With r²SCAN+rVV10, we obtain for MoTe5O18 (P-3) a magnetic moment per atom of 0.00 μ_B/atom.
Calculations on SrSi4O9 (P-6c2, #188) with HSE06 with spin-orbit coupling where it matters, over all directions yield an average electron effective mass of 0.54 m₀.
Calculations on a neutral missing Y atom (VY) in Y4HfNb2O12 (C2/m, #12) (Y-rich) with DFT (r2SCAN) yield an E_f of 6.73 eV.
With hybrid DFT (HSE06), we obtain for RaBa3SrO(O2)4 (I4mm, #107) a theoretical smallest direct gap of 3.38 eV.
Calculations on a (21-31)-oriented surface of Pt2MoP7F24 (R3m, #160) with r²SCAN+rVV10 yield a surface formation energy of 0.13 J/m2.
Calculations on Fe2OsAl2 (I4/mmm, #139) with DFT (r2SCAN) yield an E_form of -0.32 eV atom⁻¹.
With hybrid DFT (HSE06), we obtain for GdAg8Cd2AuGe4Te8Se8 (C2, #5) a theoretical E_gap of 1.00 eV.
With DFT (r2SCAN), we obtain for Li3TaO4 (C2/m) a mean atomic volume of 9.3 Å^3/atom. As measured, Li3TaO4 (C2/c) has a volume of 9.43 Å³/atom (293 K, diffraction).
Calculations on KAgIn2O4 (P-3m1) with DFT (r2SCAN) yield a magnetic moment per atom of 0.00 μ_B/atom.
Calculations on CsNb30C15O6 (Cm) with DFT (r2SCAN) yield a magnetic moment per atom of 0.00 μ_B/atom.
With RPBE, we obtain for Sc2SeS (R3m, #160) (remark: −0.72 eV on another face) a ΔE_N (RPBE) of -1.13 eV.
Calculations on a (10-12)-oriented surface of CaCuBi (P6_3/mmc, #194) with r²SCAN+rVV10 yield a surface formation energy of 0.79 J/m2.
Calculations on Rb17Na6InAl8F48 (R3m, #160) with DFT (r2SCAN) yield a theoretical E_gap of 5.68 eV.
With hybrid DFT (HSE06), we obtain for Cu2BeGeSe4 (I-4) a theoretical E_gap of 1.35 eV.
With DFT (r2SCAN), we obtain for a (10-13)-oriented surface of Ta3C2 (P-3m1, #164) a surface formation energy of 2.51 J/m2.
Calculations on WMoO6 (P3, #143) with DFT (r2SCAN) yield a theoretical density of 5.22 g/cm^3, an energy above the convex hull of competing phases of 11 meV atom⁻¹ and an E_coh per atom of 6.01 eV atom⁻¹.